DFT results

* Ni3Ce7 (space group P63mc): DFT-PBE rigidity modulus μ of the isotropic aggregate 17.1 GPa, isotropic Young's modulus 46.1 GPa, isotropic Poisson's ratio 0.350, single-crystal elastic constant C11 71.8 GPa, single-crystal elastic constant C12 39.8 GPa, single-crystal elastic constant C13 39.0 GPa
* baryte (BaSO4): HSEsol rigidity modulus μ of the isotropic aggregate 17.5 GPa, isotropic Young's modulus 47.8 GPa, isotropic Poisson's ratio 0.366, single-crystal elastic constant C11 100 GPa, single-crystal elastic constant C12 51.5 GPa, single-crystal elastic constant C13 37.3 GPa [experiment: shear modulus = 23.2 GPa (barite, single crystal, 298 K, isotropic average), Young's modulus = 57.8 GPa (barite, polycrystal, natural massive barite), Poisson's ratio = 0.33 (barite, isotropic polycrystal average)]
* rock-salt BaO (space group Fm-3m): LAK rigidity modulus μ of the isotropic aggregate 37.3 GPa, isotropic Young's modulus 95.7 GPa, isotropic Poisson's ratio 0.284, single-crystal elastic constant C11 127 GPa, single-crystal elastic constant C12 47.7 GPa, single-crystal elastic constant C13 47.7 GPa [experiment: shear modulus = 35.4 GPa, Poisson's ratio = 0.282 (rock salt, 280 K, adiabatic, Hill average of single-crystal constants, ultrasonic pulse), C11 = 125.7 GPa (single crystal, 293 K, ultrasonic), C12 = 49 GPa]
* orthorhombic CoP: revPBE rigidity modulus μ of the isotropic aggregate 106 GPa, isotropic Young's modulus 267 GPa, isotropic Poisson's ratio 0.262, single-crystal elastic constant C11 337 GPa, single-crystal elastic constant C12 129 GPa, single-crystal elastic constant C13 112 GPa
* bcc Mo: HSE06+D3 rigidity modulus μ of the isotropic aggregate 160 GPa, isotropic Young's modulus 410 GPa, isotropic Poisson's ratio 0.282, single-crystal elastic constant C11 588 GPa, single-crystal elastic constant C12 176 GPa, single-crystal elastic constant C13 176 GPa [experiment: shear modulus = 117 GPa (297 K), Young's modulus = 343 GPa (bcc), Poisson's ratio = 0.31 (bcc, 298 K), C11 = 440.8 GPa (bcc, single crystal, 298 K), C12 = 158 GPa (single crystal, 300 K)]
* rhombohedral Bi2Se3 (space group R-3m): DFT (LDA) rigidity modulus μ of the isotropic aggregate 26.1 GPa, isotropic Young's modulus 65.5 GPa, isotropic Poisson's ratio 0.253, single-crystal elastic constant C11 94.2 GPa, single-crystal elastic constant C12 26.9 GPa, single-crystal elastic constant C13 29.4 GPa [experiment: Bi2Se3 (R-3m): Young's modulus = 70 GPa (360 nm film on c-plane sapphire, nanoindentation)]
* cubic ZrC: LAK rigidity modulus μ of the isotropic aggregate 170 GPa, isotropic Young's modulus 407 GPa, isotropic Poisson's ratio 0.197, single-crystal elastic constant C11 460 GPa, single-crystal elastic constant C12 106 GPa, single-crystal elastic constant C13 106 GPa [experiment: shear modulus = 170 GPa (single crystal), Young's modulus = 400 GPa (298 K), Poisson's ratio = 0.2 (single crystal, 298 K), C11 = 472 GPa (single crystal, 298 K, carbon-deficient, ZrC0.89 to ZrC0.94), C12 = 98.7 GPa (single crystal, 298 K, carbon-deficient, ZrC0.89 to ZrC0.94)]
* V2FeO4 (space group Fd-3m): DFT-r2SCAN rigidity modulus μ of the isotropic aggregate 67.5 GPa, isotropic Young's modulus 182 GPa, isotropic Poisson's ratio 0.350, single-crystal elastic constant C11 286 GPa, single-crystal elastic constant C12 161 GPa, single-crystal elastic constant C13 161 GPa
* Cr3C2 (space group Pnma): vdW-DF3-opt2 rigidity modulus μ of the isotropic aggregate 175 GPa, isotropic Young's modulus 448 GPa, isotropic Poisson's ratio 0.277, single-crystal elastic constant C11 502 GPa, single-crystal elastic constant C12 230 GPa, single-crystal elastic constant C13 244 GPa [experiment: shear modulus = 182 GPa (polycrystal, ultrasonic interferometry), Young's modulus = 385 GPa (ceramic, 298 K), Poisson's ratio = 0.26 (polycrystal, ultrasonic interferometry)]
* β-AgI (space group P63mc): revTPSS rigidity modulus μ of the isotropic aggregate 4.83 GPa, isotropic Young's modulus 13.7 GPa, isotropic Poisson's ratio 0.416, single-crystal elastic constant C11 34.1 GPa, single-crystal elastic constant C12 25.1 GPa, single-crystal elastic constant C13 22.3 GPa [experiment: shear modulus = 4.39 GPa (wurtzite, 298 K, Hill average of measured single-crystal constants, ultrasonic pulse), Young's modulus = 12 GPa (β), Poisson's ratio = 0.4 (β), C11 = 29.3 GPa (wurtzite, 298 K), C12 = 21.3 GPa (β, single crystal, 298 K, constant electric field), C13 = 19.6 GPa (β, single crystal, 298 K, constant electric field)]
* C11b MoSi2: rVV10 rigidity modulus μ of the isotropic aggregate 176 GPa, isotropic Young's modulus 407 GPa, isotropic Poisson's ratio 0.154, single-crystal elastic constant C11 379 GPa, single-crystal elastic constant C12 103 GPa, single-crystal elastic constant C13 81.2 GPa [experiment: shear modulus = 164.8 GPa (tetragonal, sample density 5.991 g/cm3, about 96% dense), Young's modulus = 406.9 GPa (ceramic, sintered, about 5% porosity), Poisson's ratio = 0.165 (tetragonal, about 95% dense, 5.991 g/cc), C11 = 417 GPa, C12 = 104.2 GPa, C13 = 83.8 GPa]
* B2 ZnCu: RPBE rigidity modulus μ of the isotropic aggregate 30.4 GPa, isotropic Young's modulus 83.0 GPa, isotropic Poisson's ratio 0.364, single-crystal elastic constant C11 108 GPa, single-crystal elastic constant C12 98.3 GPa, single-crystal elastic constant C13 98.3 GPa [experiment: shear modulus = 36.9 GPa (298 K, Hill average of single-crystal elastic constants, ultrasonic), Poisson's ratio = 0.356 (298 K, adiabatic, Hill average of single-crystal elastic constants, ultrasonic), C11 = 129.1 GPa (bcc, single crystal, ordered), C12 = 109.7 GPa (298 K, adiabatic); ZnCu (bcc): Young's modulus = 98.067 GPa (polycrystal)]
* AlB2-type VB2: vdW-DF3-opt2 rigidity modulus μ of the isotropic aggregate 246 GPa, isotropic Young's modulus 576 GPa, isotropic Poisson's ratio 0.170, single-crystal elastic constant C11 692 GPa, single-crystal elastic constant C12 123 GPa, single-crystal elastic constant C13 131 GPa [experiment: Young's modulus = 510 GPa]
* karrooite (MgTi2O5) (space group Cmcm): HSE06+D3 rigidity modulus μ of the isotropic aggregate 83.3 GPa, isotropic Young's modulus 218 GPa, isotropic Poisson's ratio 0.309, single-crystal elastic constant C11 358 GPa, single-crystal elastic constant C12 170 GPa, single-crystal elastic constant C13 120 GPa [experiment: Young's modulus = 250 GPa (298 K)]
* Ti2SnC MAX phase (space group P63/mmc): DFT-PBE rigidity modulus μ of the isotropic aggregate 92.2 GPa, isotropic Young's modulus 226 GPa, isotropic Poisson's ratio 0.223, single-crystal elastic constant C11 261 GPa, single-crystal elastic constant C12 82.0 GPa, single-crystal elastic constant C13 69.8 GPa [experiment: shear modulus = 83.9 GPa, Young's modulus = 207.4 GPa, Poisson's ratio = 0.24]
* ZrSi2 (space group Cmcm): HSE06+D3 (remark: perhaps far from converged in the k-mesh) rigidity modulus μ of the isotropic aggregate 120 GPa, isotropic Young's modulus 283 GPa, isotropic Poisson's ratio 0.183, single-crystal elastic constant C11 282 GPa, single-crystal elastic constant C12 89.9 GPa, single-crystal elastic constant C13 108 GPa [experiment: Young's modulus = 268 GPa (293 K), Poisson's ratio = 0.22]